PdGaF<sub>6</sub> (P-1)
functional: r2SCAN+D3(BJ)
DOS near E<sub>F</sub> (about ±0.4 eV): 0.360 states/eV per atom

Y<sub>5</sub>Sc<sub>3</sub> (P4mm), neutral native Y interstitial, supercell of 32 atoms, under yttrium-rich conditions
functional: HSE06
remark: doubtful: it includes the strain energy of another functional's geometry
defect formation enthalpy ΔH<sub>f</sub>: 1.30 eV

Cd4MgS3Te2 (Cm)
functional: HSE06
avg. distance from Te to its 4 NNs: 2.793 Å

Mg<sub>14</sub>GaSn (P-6m2), neutral vacancy on the Mg sublattice (next to 12 Mg), 32 atoms per supercell, pure elements as reference
functional: HSE06
remark: doubtful: it includes the strain energy of another functional's geometry
defect formation enthalpy ΔH<sub>f</sub>: 0.87 eV

CuFe<sub>2</sub>S<sub>3</sub> (Pnma), substitutional As impurity at the S site (next to 2 Cu and 2 Fe), 1 out of 12
functional: PBEsol
remark: doubtful: the run may have ended in a false, metastable or unconverged electronic or spin state
lattice parameter a: 5.875 Å
lattice parameter b: 9.690 Å
unit-cell parameter c: 6.212 Å
average bond length at the dopant site (4 nearest neighbors): 2.342 Å
ΔV<sub>atom</sub>/V<sub>atom</sub>: 0.681 %

AgCrTiS<sub>4</sub> (P2/m), neutral Cr antisite on the Ti site, calculated in a cell of 28 atoms
functional: r2SCAN+rVV10
calculated largest energy gap near the Fermi level: 0.322 eV
calculated gap between the highest occupied and lowest unoccupied levels: 0.000 eV

ordered TaTe<sub>0.75</sub>S<sub>1.25</sub> (Pm)
functional: rev-vdW-DF2
DOS near E<sub>F</sub> (about ±0.4 eV): 0.567 states/eV per atom

Nb<sub>4</sub>V<sub>2</sub>Mo<sub>3</sub>(11-20) (P-3m1), 9.0 Å thick film
functional: r2SCAN+SOC
calculated E<sub>gap</sub>: 0.00 eV

TiV<sub>2</sub> (Fd-3m)
functional: SCAN
DOS near E<sub>F</sub> (about ±0.4 eV): 2.206 states/eV per atom

RuCo<sub>2</sub>Ni<sub>2</sub>Al<sub>5</sub>(11-20) (Cm), 4.1 Å thick film
functional: MACE-MPA-0 (machine-learned potential)
surface energy γ: 1.89 J m⁻²

Bi<sub>2</sub>Sb<sub>4</sub>SeTe<sub>8</sub> (Cm)
functional: r2SCAN+D3(BJ)
calculated E<sub>gap</sub>: 0.49 eV

LaIrAs<sub>2</sub>, slab cut parallel to the (11-20) plane, around 10 Å in thickness, indices relative to the ordered structure's axes, outermost La exchanged for Ce
functional: PBEsol
vacuum work function: 3.91 eV

Mn3Ir (Pm-3m), neutral C interstitial, 32-atom cell
functional: mBEEF
DOS near E<sub>F</sub> (about ±0.4 eV): 0.844 states/eV per atom
spin polarization around the Fermi energy: -25.56 %
total magnetization of the cell: 98.4 μ_B
largest on-site spin moment: 4.029 μ_B

Cs<sub>2</sub>LiCrI<sub>6</sub> (P-3m1), neutral O interstitial defect, 30 atoms per supercell, pure elements as reference
functional: PBEsol
defect formation enthalpy ΔH<sub>f</sub>: 1.87 eV

YCu<sub>4</sub>Al<sub>2</sub> (I4/mmm)
functional: HISS
calculated E<sub>gap</sub>: 0.00 eV

La<sub>3</sub>Pd<sub>6</sub>Zn<sub>2</sub>Al, slab cut parallel to the (10-10) plane, ca. 10 Å thick, in the ordered crystal's own setting
functional: r2SCAN
DOS near E<sub>F</sub> (about ±0.2 eV): 0.542 states/eV per atom

Cd4ZnSe5 (R3m), (11-20) surface, 6.3 Å film
functional: PBEsol
valence band maximum below the vacuum level: 5.64 eV

In7GaSe6S2 (P1), neutral In vacancy (site 5 of 7), 32-atom cell, from the pure elements
functional: HSE06+D3(BJ)
remark: doubtful: it includes the strain energy of another functional's geometry
defect formation enthalpy ΔH<sub>f</sub>: 2.95 eV

Pd3S2 (R32), (10-11) surface, 8.7 Å film
functional: r2SCAN
DOS near E<sub>F</sub> (about ±0.2 eV): 0.445 states/eV per atom

PdF<sub>4</sub>, two-dimensional crystal
functional: HISS
calculated largest energy gap near the Fermi level: 1.802 eV
calculated gap between the highest occupied and lowest unoccupied levels: 1.802 eV

Bi<sub>4</sub>Se<sub>4</sub>ICl<sub>3</sub> (Pm)
functional: WC
remark: doubtful: it includes the strain energy of another functional's geometry
mixing energy relative to BiSeI and BiSeCl in the Pnma structure: 11.72 meV per atom

Co<sub>2</sub>AgAl(11-20) (P-6m2), 8.0 Å thick film
functional: HSE06
remark: doubtful: the run may have ended in a false, metastable or unconverged electronic or spin state
DOS near E<sub>F</sub> (about ±0.2 eV): 0.184 states/eV per atom
spin polarization around the Fermi energy: 71.10 %
largest on-site spin moment: 2.045 μ_B

CoNi3GeSi3 (R3), Sn substituting for Ge, 1 in 4
functional: TM
remark: doubtful: it includes the strain energy of another functional's geometry
substitutional energy: 0.96 eV

Sr<sub>2</sub>Zn<sub>3</sub>InAl<sub>4</sub> (P-4m2), neutral In antisite on the Al site (site 2 of 3), calculated in a cell of 30 atoms
functional: r2SCAN+D3(BJ)
DOS near E<sub>F</sub> (about ±0.4 eV): 0.297 states/eV per atom

Ta6MnAl6 (R-3m), Nb substituting for Ta (14-fold site), 1 in 24
functional: r2SCAN
remark: not the ground state
DOS near E<sub>F</sub> (about ±0.4 eV): 0.534 states/eV per atom
spin polarization around the Fermi energy: -21.03 %
total magnetization of the cell: 11.91 μ_B
largest on-site spin moment: 3.094 μ_B

Ti<sub>2</sub>N<sub>2</sub>S (P6<sub>3</sub>/mmc)
functional: r2SCAN
DOS near E<sub>F</sub> (about ±0.4 eV): 0.041 states/eV per atom

La<sub>2</sub>YNi(1 1 0) (P4mm), 4.9 Å thick film
functional: PBEsol
remark: doubtful
DOS near E<sub>F</sub> (about ±0.2 eV): 1.108 states/eV per atom

Rh3Pd (I4/mmm), neutral Rh vacancy (site 2 of 2), 32-atom cell
functional: PBEsol
DOS near E<sub>F</sub> (about ±0.4 eV): 1.497 states/eV per atom

Hf<sub>2</sub>Zr<sub>2</sub>Se<sub>5</sub>Te<sub>3</sub> (P3m1), neutral Hf antisite on the Zr site (site 1 of 2), calculated in a cell of 36 atoms
functional: rMS-RPBEl
DOS near E<sub>F</sub> (about ±0.4 eV): 0.224 states/eV per atom

Ta<sub>7</sub>Nb<sub>5</sub> (Cmmm), substitutional Mo impurity at the Nb site (site 3 of 3), 1 out of 10
functional: r2SCAN+SOC
DOS near E<sub>F</sub> (about ±0.4 eV): 1.286 states/eV per atom

Be<sub>6</sub>NiO<sub>8</sub> (Fm-3m)
functional: MACE-MPA-0+D3(BJ) (machine-learned potential)
C<sub>11</sub>: 156.9 GPa
C<sub>12</sub>: 175.4 GPa
C<sub>44</sub>: 174.5 GPa
highest Gamma-point phonon wavenumber of the calculated cell: 719.8 cm^-1

CdI<sub>2</sub> (P-3m1), two-dimensional crystal, 1L
functional: HSE03
calculated smallest direct gap: 3.467 eV
reciprocal of the direction-averaged inverse hole effective mass: 0.668 mₑ
experiment: CdI2 (P63mc): smallest direct gap 3.8 eV (at an unstated temperature, by optical reflectivity, on a single crystal)